DFT results

Q: What does r²SCAN give for In3Ga4P4As3 (R3m)?
A: The density is 4.874 g cm⁻³, the mean distance to the closest neighbouring atom is 2.453 Å, the a-axis lattice constant is 4.047 Å, the unit-cell edge length c is 70.05 Å and the mean distance d_avg of the 4 nearest atoms from the Ga site is 2.435 Å.

Q: What does LDA give for lithium fluoride (P6_3/mmc)?
A: The atomic volume is 8.8 Å^3/atom.
In the lab, LiF (Fm-3m) shows a volume of 8.17 Å³/atom (diffraction).

Q: What does GGA-PBEsol give for MnAu7 (I4/mmm) (same cell size and shape as MnPt7)?
A: The mean distance to the closest neighbouring atom is 2.755 Å and the mean distance d_avg of the 12 nearest atoms from the Au site is 2.758 Å.

Q: What does GGA-PBEsol give for ScPdCuGe2 (I-4m2)?
A: The ΔEf is -0.57 eV atom⁻¹.

Q: What does GGA-PBEsol give for CuAu-ordered Ga0.5Al0.5N (pressure: 12 GPa)?
A: The lowest optical phonon frequency at Γ (imaginary shown as negative) is 252.8 cm-1, the isotropic average of the lattice thermal conductivity tensor at 300 K is 181.9 W m⁻¹ K⁻¹, the 300 K lattice thermal conductivity (LTC) transverse to the c axis is 198.4 W m⁻¹ K⁻¹, the lattice thermal conductivity κL along c at 300 K is 149.0 W m⁻¹ K⁻¹ and the direction-averaged lattice contribution to the thermal conductivity at 300 K with every element isotopically pure is 200.8 W m⁻¹ K⁻¹.

Q: What does WC give for AgCuAl (Ama2)?
A: The electronic density of states near the Fermi level (within about 0.2 eV) is 0.259 states/eV per atom.

Task: estimate the GGA-PBEsol result for TiCoAgCu (P4mm).
Answer: electronic density of states near the Fermi level (within about 0.2 eV) 0.908 states/eV per atom, mean magnitude of the group velocity on the Fermi surface 2.207 10⁵ m/s, Hill shear modulus 37.71 GPa, Hill-averaged Young's modulus 104.6 GPa, c11 180.2 GPa and c12 165.2 GPa

Task: estimate the vdW-DF2 result for RbKPdBr3Cl (Pm).
Answer: maximum phonon frequency at Γ (simulation cell) 253.8 cm-1 and ΔH_mix relative to RbKPdBr4 (Pmmm) and RbKPdCl4 (Pmmm) -0.448 meV/atom

Q: What does GGA-PBEsol give for Sc5Co4Pt (P4/mmm)?
A: The electronic density of states near the Fermi level (within about 0.2 eV) is 0.510 states/eV per atom, the spin polarisation in the vicinity of the Fermi level is 31.46 % and the maximum site-projected spin moment is 0.626 μ_B.

Task: estimate the HSE06+BSE result for Al3PAs2 (P3m1).
Answer: n_BSE(589 nm) 3.267

Q: What does GGA-PBEsol give for YGaCO (R-3m) (on the lattice of ScGaCO)?
A: The lowest optical phonon frequency at Γ (imaginary shown as negative) is 77.24 cm-1.

Q: What does SOGGA11 give for In3As2 (P-3m1)?
A: The lowest optical phonon frequency at Γ (imaginary shown as negative) is 65.31 cm-1.

Task: estimate the r²SCAN result for Zr2Ti2GeSi (P4mm).
Answer: ΔEf -0.83 eV atom⁻¹

Q: What does GGA-PBEsol give for La5YAu4Zn2 (I4mm)?
A: The electronic density of states near the Fermi level (within about 0.4 eV) is 0.886 states/eV per atom, the Hill shear modulus is 22.29 GPa, the Hill-averaged Young's modulus is 60.28 GPa, the maximum phonon frequency at Γ (simulation cell) is 148.0 cm-1, the ΔH_mix relative to Y3Au2Zn (P4/mmm) and La3Au2Zn (P4/mmm) is 6.461 meV/atom and the isotropic Poisson ratio (VRH) is 0.352.

Q: What does r²SCAN+SOC give for HfTaNbC2 (Imm2)?
A: The calculated band-gap energy is 0.00 eV.

Task: estimate the GGA-PBEsol result for Al2NP (P-4m2) (remark: doubtful).
Answer: intrinsic resistivity at 300 K 51.8 uOhm cm